1. Na2HgSiS3Se (Cm): r²SCAN volume 23.4 Å³/atom
2. LuGa2Ge2 (I4/mmm, tetragonal): r²SCAN density of states within about 0.2 eV of the Fermi level 0.361 states/eV per atom, Drude plasma energy (mean over directions) 7.665 eV, Drude plasma energy (in the basal plane) 9.027 eV, Drude plasma energy (along c) 3.639 eV, resistivity times mean free path, ρλ (mean over directions) 9.835 10⁻¹⁶ Ω m², resistivity times mean free path, ρλ (in the basal plane) 7.333 10⁻¹⁶ Ω m²
3. K2InH5 (P4/mmm, tetragonal): DFT-LDA lowest optical phonon at the zone centre (negative if imaginary) 70.80 cm⁻¹
4. Zn3PbTe4 (P-43m, cubic): SevenNet-l3i5+D3(BJ) (machine-learned potential) volume 32.1 Å³/atom
5. La4PAsBiSb (P2/m, monoclinic): GGA-PBEsol elastic Debye temperature 240.8 K
6. chalcopyrite AGS (I-42d, tetragonal), under uniaxial strain of -0.75% in the [001] direction: HSE (remark: without LO-TO splitting) highest zone-center phonon frequency 362 cm-1; vs lab value: unstrained AgGaS2 (I-42d): highest zone-centre phonon = 368.3 cm⁻¹ (E(TO) mode)
7. Zr4InN2S (P-6m2): SevenNet-0 (machine-learned potential) shear modulus (Hill average) 49.13 GPa, Young's modulus (Hill average) 132.1 GPa, elastic constant C11 197.6 GPa, elastic constant C12 97.49 GPa, elastic constant C13 120.3 GPa, elastic constant C33 206.6 GPa
8. Gd3GaO (P-4m2, tetragonal): GGA-PBEsol net magnetic moment 0.00 μB/atom
9. zinc zirconate (R-3, rhombohedral): SevenNet-0 (machine-learned potential) formation energy -2.50 eV/atom
10. YSc3Cu4 (P4/mmm, tetragonal): AM05 density of states within about 0.2 eV of the Fermi level 0.655 states/eV per atom
11. Mg6S5 (C2/m): HSE theoretical band gap 1.70 eV
12. fergusonite lutetium orthotantalate (C2/c, monoclinic): r²SCAN lowest optical phonon at the zone centre (negative if imaginary) 103.1 cm⁻¹, mean electronic relative permittivity 4.406, long-wavelength refractive index (mean over directions) 2.099; vs lab value: LuTaO4 (M'-type fergusonite, P2/a, P2/c): electronic permittivity = 4.18 (ceramic, 300 K, infrared reflectivity fit)
13. Hf3VC4 (Pm-3m, cubic): r²SCAN theoretical band gap 0.00 eV
14. BaIn2H2 (P-3m1, trigonal): PBEsol+D3(BJ) formation energy -0.45 eV/atom
15. InAlN2 (R3m, rhombohedral), biaxial ε∥ = +1.6%, (10-10) plane: GGA-PBEsol (remark: without LO-TO splitting) highest zone-center phonon frequency 689 cm-1
16. LuInS2 (P63/mmc, hexagonal), same cell size and shape as ScInS2: HSE mean distance to the nearest neighbour 2.755 Å, mean distance from the Lu site to its 6 nearest neighbours 2.644 Å
17. HfPd4Au (F-43m, cubic): GGA-PBEsol formation energy -0.44 eV/atom
18. PbGe (P3m1, trigonal): MACE-MPA-0 (machine-learned potential) lowest optical phonon at the zone centre (negative if imaginary) 19.21 cm⁻¹
19. Rb2PbF2Cl2 (I4/mmm, tetragonal), same cell size and shape as Cs2PbF2Cl2: HSE theoretical smallest direct gap 4.629 eV
20. Nb3In (Pm-3n, cubic), 6 GPa: r²SCAN lattice constant a 5.248 Å, density 9.043 g/cm³, mean distance to the nearest neighbour 2.701 Å, shortest distance from In to its first shell of neighbours 2.934 Å, longest distance from In to its first shell of neighbours 2.934 Å, change in volume -3.431 %; vs lab value: Nb3In (A15, Pm-3n) at ambient pressure: a = 5.3 Å
21. SnZnSe2 (R3m, rhombohedral), 1 GPa: r2SCAN+D3(BJ) (remark: without LO-TO splitting) highest zone-center phonon frequency 252 cm-1
22. ScNbRu4 (F-43m, cubic), same cell size and shape as ScNbCo4: PET-OMat-S (machine-learned potential) (remark: without LO-TO splitting) highest zone-center phonon frequency 475 cm-1
23. ScNiRhSi2 (I-4m2, tetragonal): SevenNet-l3i5 (machine-learned potential) bulk modulus 154 GPa
24. RbAgS (P63/mmc, hexagonal): GAM lowest optical phonon at the zone centre (negative if imaginary) 50.97 cm⁻¹